Formula, Space group, Case, Functional, Remark, Result, measured
Hg2SSe, P-4m2, -0.5% uniaxial strain along [001], r²SCAN, -, lowest optical phonon at the zone centre (negative if imaginary) 14.45 cm⁻¹, -
Ni3In, Pm-3m, -, GGA-PBE, without LO-TO splitting, highest zone-center phonon frequency 240 cm⁻¹, -
Cs4Mn3HgF12, R-3m, -, PBE+U, -, largest spin moment on one atom 4.650 μB, -
cubic BiSb, Fm-3m, -, GGA-PBEsol, doubtful, density of states within about 0.2 eV of the Fermi level 0.239 states/eV per atom, -
8H-ZnS, P63mc, +1% uniaxial strain along [0001], Stillinger-Weber (force field), -, "energy relative to the unstrained cell 0.387 meV/atom; uniaxial stress, positive in tension 0.630 GPa", -
AlB2Mn2 MAB phase, -, -, r²SCAN, -, density of states within about 0.2 eV of the Fermi level 0.327 states/eV per atom; spin polarisation near the Fermi level 65.30 %; largest spin moment on one atom 0.547 μB, "ordered moment 0.71 μB (for Mn, 1.6 K, neutron powder diffraction)"
YAlO3, R-3c, -, GGA-PBE, -, formation energy -3.27 eV per atom, "YAlO3 (perovskite, Pnma): formation enthalpy -1813.4 kJ/mol (298 K)"
MgSn2O5, Cmcm, -, GGA-PBEsol, doubtful, hole mass (harmonic mean over directions) 1.454 m_e, -
GeSb2Se2Te2, -, "free-standing 2D crystal, biaxial in-plane strain ε = +2.4%", GGA-PBEsol, doubtful, ionization potential 4.52 eV, -
hexagonal Ag3AlNa, P6/mmm, -, r²SCAN, -, density of states within about 0.2 eV of the Fermi level 0.248 states/eV per atom, -
rhombohedral Cd5Mg2S7, R3m, -, PET-OMat-S (machine-learned potential), -, volume 25.3 Å³ per atom, -
TiSiO4, Cmmm, "+4.5% uniaxial strain along [001], other dimensions held", GW (G0W0 from PBE), -, theoretical band gap 2.76 eV, -
Na6GaAlF12, R-3m, -, GGA-PBEsol, -, mean electron effective mass 0.58 electron masses, -
α-N4Si3, P31c, "+1% (0001) biaxial strain, out-of-plane dimension fixed", GGA-PBEsol, -, "energy relative to the unstrained cell 3.390 meV/atom; mean in-plane stress, positive in tension 5.311 GPa", -
monoclinic Au10BiSn, C2, "[100] axis strained by +1.6%, remaining dimensions unchanged", MACE-MPA-0 (machine-learned potential), -, "energy relative to the unstrained cell 1.856 meV/atom; uniaxial stress, positive in tension 1.834 GPa", -
tetragonal AlAsO4, I-4, -, GW (G0W0 from PBE), -, theoretical smallest direct gap 7.698 eV, -